Simulation summary

Y2Sc2AlPN4 [Imm2], (010) slab, 9.1 Å thick film | PBEsol | avg. NN distance rNN: 2.174 Å | slab thickness between the outermost nuclei: 7.725 Å | minimum distance between any two atoms: 1.959 Å
radium [Im-3m] | r2SCAN | volume: 72.8 Å^3/atom; vs observed: volume = 68.22 Å³/atom (diffraction)
Co5Pd2 [C2/m] | PBE | volume: 12.4 Å^3/atom
In3Al2As4Sb [R3m], (11-20) surface, 6.5 Å film | PBE | ionization potential: 5.00 eV
RuCoAl2 [P4/mmm], (110) slab, 6.2 Å thick film | LDA | WF: 5.08 eV
vacancy-ordered double perovskite rubidium hexabromostannate, (111) slab, 19.1 Å thick film | PBE | calculated Eg: 1.45 eV
ordered PbS0.5Se0.5 [R-3m], neutral lead self-interstitial, vs. pure elements, 28 atoms/cell | LDA | defect formation energy: 2.86 eV
TiMoSi2 [Imm2] | LDA (remark: doubtful: it includes the strain energy of another functional's geometry) | ΔHf: -0.43 eV atom⁻¹
ordered CdTe0.75Se0.25 [P-43m] | MACE-MPA-0 (machine-learned potential) | compression modulus: 34 GPa
InAlPSb [R3m], tin-for-phosphorus substitution, 1 of 7 replaced | PBEsol | DOS near EF (about ±0.4 eV): 0.128 states/eV per atom
ZrNBr, C substituting for N in a sheet, 1 in 8 | WC (remark: doubtful) | total magnetization of the cell: 0.049 Bohr magnetons | maximum site-projected spin moment: 0.021 Bohr magnetons
Sc4InN5 [Immm] | SevenNet-0+D3(BJ) (machine-learned potential) | Hill-averaged shear modulus GH: 103.4 GPa | VRH-averaged elastic modulus E: 263.2 GPa
InAl3As3Sb [Cm] | LDA | direction-averaged hole mass mh (harmonic mean): 0.158 m₀
Zn2STe [P3m1], (11-20) surface, 8.1 Å film | HSE03 | CBM depth below vacuum: 3.12 eV
3C-aluminum nitride, (110) slab, 12.4 Å thick film | LAK | ionization potential: 5.85 eV; vs observed: AlN (P63mc): ionisation energy = 9.5 eV (air-exposed epitaxial film, unchanged after sputter and anneal, synchrotron ARUPS)
ordered GaTe0.5Se0.5 [P6_3mc], 2D slab, 2L | r2SCAN+D3(BJ) (remark: doubtful) | electron effective mass: 0.16 m₀
ordered Ge0.5Si0.5O2 [P2/c], (001) slab, 4.7 Å thick film | PET-OMAD-S (machine-learned potential) | surface energy γ: 0.84 J/m2
Mg5Ag2Zn5 [Pm] | PET-OMAD-S (machine-learned potential) | volume: 17.5 Å^3/atom
PbSiGeC [I212121] | PET-OMat-S (machine-learned potential) | volume: 19.7 Å^3/atom
phenacite-type germanium(IV) nitride, neutral missing germanium atom, 28-atom host supercell | PBEsol | calculated maximum bandgap in the neighbourhood of the Fermi energy: 1.356 eV | calculated E_gap (HOMO-LUMO): 0.000 eV
KNaAl2Te4 [I422] | PBE | volume: 31.8 Å^3/atom
ordered W0.6Mo0.4 [Fmmm], (010) slab, 4.5 Å thick film | PBEsol (remark: doubtful: it includes the strain energy of another functional's geometry) | surface energy γ: 3.38 J/m2
FeNiB2 [Pmn2_1], (100) slab, 6.1 Å thick film | PBEsol (remark: doubtful) | avg. NN distance rNN: 1.921 Å | slab thickness between the outermost nuclei: 4.652 Å | minimum distance between any two atoms: 1.794 Å
CsErSe4 [P4/nbm] | HSE06+D3(BJ)-ATM (remark: not the ground state) | maximum site-projected spin moment: 2.999 Bohr magnetons
CuAu-ordered GaAs0.5Sb0.5 [P-4m2], neutral missing gallium atom, vs. pure elements, 32 atoms/cell | PBEsol (remark: doubtful) | defect formation energy: 2.29 eV
Co3Pt [Pm-3m], (111) slab, 8.3 Å thick film | r2SCAN (remark: doubtful: it includes the strain energy of another functional's geometry) | surface energy γ: 2.00 J/m2
SnPb2HgSeTe3 [Pm] | SevenNet-0 (machine-learned potential) | ΔHf: -0.33 eV atom⁻¹
Pt3Hg [Pm-3m], (111) slab, 6.9 Å thick film | r2SCAN | calculated Eg: 0.00 eV
CaFCl [P6_3/mmc], neutral missing fluorine atom, 24-atom host supercell | PBE | average nearest-neighbor outward relaxation at the defect site: 0.003 Å | largest host-atom relaxation distance: 0.062 Å
ordered Hf0.5Ti0.5Ge [Pmma], zirconium-for-hafnium substitution, 12.5% Zr substitution | PBEsol | unit-cell parameter a: 7.559 Å | unit-cell parameter b: 3.797 Å | length of lattice vector c: 4.718 Å | mean dopant-site bond length (CN = 12): 2.917 Å | relative change in volume per atom: 0.114 %
Al7SnSe6S2 [Cm], two widely spaced dopants | r2SCAN+D3(BJ) | shortest Sn–Sn distance: 4.152 Å
BaSiN2 [Cmce], (001) slab, 3.8 Å thick film | HSE06@PBE | calculated Eg: 2.40 eV; vs observed: bulk BaSiN2 (Cmce): optical gap = 4.1 eV (roughly, at an unstated temperature)